| crystal | symmetry | case | lab value | method | remark | result |
|---|---|---|---|---|---|---|
| trigonal SrMg2Sb2 | P-3m1, trigonal | carriers: electrons | - | HSE06 hybrid DFT | - | least vertical distance from the electrons' band to the next, near its edge, in HSE06, up to 5 eV 1.11 eV |
| cubic Ba2ZrSnO6 | Fm-3m, cubic | - | BaZr0.5Sn0.5O3 (alloy, Pm-3m): band gap 4.2 eV (UV-vis diffuse reflectance at room temperature) | HSE06 hybrid DFT | - | calculated band gap 5.94 eV |
| Cu2BeGeS4 | I-4 | - | - | r2SCAN meta-GGA | - | energy of the cheapest swap of two unlike atoms 0.55 eV |
| tetragonal BaPbCl2F2 (001) | P4mm, tetragonal | - | - | r2SCAN meta-GGA | - | surface energy 0.21 J/m2 |
| monoclinic Y2AlVO6 | P21/c, monoclinic | - | - | r2SCAN meta-GGA | the magnetic order is undecided | largest atomic moment 1.49 μB; magnetisation 0.22 T; lead of parallel spins over the best other order -1 meV per magnetic atom |
| rhombohedral ScZrP2 | R-3m, rhombohedral | - | - | r2SCAN meta-GGA | - | volume 18.6 Å³/atom |
| tetragonal ordered InSb0.75As0.25 | I-42m, tetragonal | - | - | r2SCAN+rVV10 | - | elongation of the equilibrium shape 1; flatness of the equilibrium shape 1; share of the equilibrium shape on its main form of face 59 %; mean surface energy of the equilibrium shape 0.589 J/m²; formation energy of a 5 nm particle -0.076 eV per atom; sphericity of the equilibrium shape 0.93 |
| trigonal Ba3Sc2WO9 | P-3m1, trigonal | - | - | HSE06 hybrid DFT | - | calculated least direct gap 3.96 eV |
| hexagonal TbCu2Ga3 | P6/mmm, hexagonal | - | - | r2SCAN meta-GGA | - | volume 16.1 Å³/atom |
| triclinic Y16Al15TiO48 | P-1, triclinic | - | - | r2SCAN0 | the magnetic order is undecided | largest atomic moment 0.67 μB; magnetisation 0.01 T |
| MgCu2-type GdCo2 | - | - | saturation magnetisation 0.503 T (MgCu2 type, 298 K) | r2SCAN meta-GGA | - | largest atomic moment 7.41 μB; magnetisation 1.27 T; size of the spin polarisation at Fermi level 77 %; lead of parallel spins over the best other order -119 meV per magnetic atom |
| orthorhombic Sm3TaO7 | C2221, orthorhombic | - | - | r2SCAN meta-GGA | - | density 7.93 g/cm³; energy above competing phases -30 meV/atom |
| orthorhombic WSb2O6 | Fmm2, orthorhombic | - | WSb2O6 (P-1): band gap 2.42 eV (nanostructure, UV-vis absorption edge of a suspension) | HSE06 hybrid DFT | - | calculated band gap 3.13 eV |
| In4Se3S2 | C2/m | - | - | r2SCANh | - | volume 26.2 Å³/atom |
| monoclinic Ra2Ru3O8 | C2/m, monoclinic | - | - | r2SCAN meta-GGA | - | bulk modulus 114 GPa |
| NaSmF4 | P1 | - | - | r2SCAN meta-GGA | - | formation energy -4.01 eV/atom |